Calculated properties

According to MACE-MPA-0 (machine-learned potential), NbBiLi₂O₆ (#146) has a formation energy per atom of -1.96 eV/atom.
According to PET-OMAD-S (machine-learned potential), SnSiGe₂ (#156) (P3m1 ordered phase, 17% dissimilar pairs) has a volume per atom of 24.7 Å^3/atom.
According to DFT (PBE), CdZn₂CuO₄ (#6) (remark: doubtful: the cell isn't fully relaxed) has a net magnetization of 0.00 μ_B/atom.
According to spline MEAM (force field), open-framework Si (Si24) has a volume per atom of 21.0 Å^3/atom. Measurements on Si (Fd-3m) find a volume of 20.02 Å³/atom (diffraction).
At the DFT (PBEsol) level, Zn₂CdOTe₂ (#8) shows a formation energy per atom of -0.55 eV/atom.
At the DFT (PBE) level, SnSiO₄ (#65) (ε_[001] = +0.5%, uniaxial) shows a calculated VBM–CBM gap of 1.76 eV.
At the Tersoff (force field) level, 8H-SiC (biaxial ε∥ = +0.8%, (0001) plane) shows a strain energy per atom of 2.290 meV/atom and a mean in-plane stress σ∥ (positive = tensile) of 4.629 GPa.
According to LAK, CoRu₅Mo₂ (#38) (biaxial ε∥ = +2%, (010) plane) has a density of states N(E) averaged over approximately EF ± 0.2 eV of 0.822 states/eV per atom, a strain energy per atom of 18.26 meV/atom and a mean in-plane stress σ∥ (positive = tensile) of 10.23 GPa.
At the DFT (PBEsol) level, Nb2O5 (P2/m) shows a closest interatomic contact involving niobium of 1.898 Å.
According to DFT (PBE), α-MoB2 (P6/mmm) has a volume per atom of 8.8 Å^3/atom. As measured, it has a volume of 8.27 Å³/atom (diffraction).
At the HSE06@PBE level, a two-dimensional (2D) nanosheet of ZrSe₂ shows a calculated smallest valence-to-conduction band gap at the same k-point of 2.140 eV.
According to MS2, AlSc₃GaN₅ (#8) has a volume per atom of 10.5 Å^3/atom.
According to WC, AlYN₂ (#156) has an electron band mass of 0.29 mₑ.
At the DFT (PBEsol) level, B20 CoSi (+2.4% biaxial strain parallel to (111), zero out-of-plane strain) shows a strain energy per atom of 19.89 meV/atom and a mean in-plane stress σ∥ (positive = tensile) of 12.01 GPa.
According to r2SCAN meta-GGA, HfSnO4 (P-4m2) has a formation energy per atom of -2.83 eV/atom.
At the TPSS level, MoW₂VS₈ (#156) shows a density of states N(E) averaged over approximately EF ± 0.4 eV of 0.143 states/eV per atom, a near-EF spin polarization of -25.52 % and a maximum atom-resolved spin moment of 0.763 Bohr magnetons.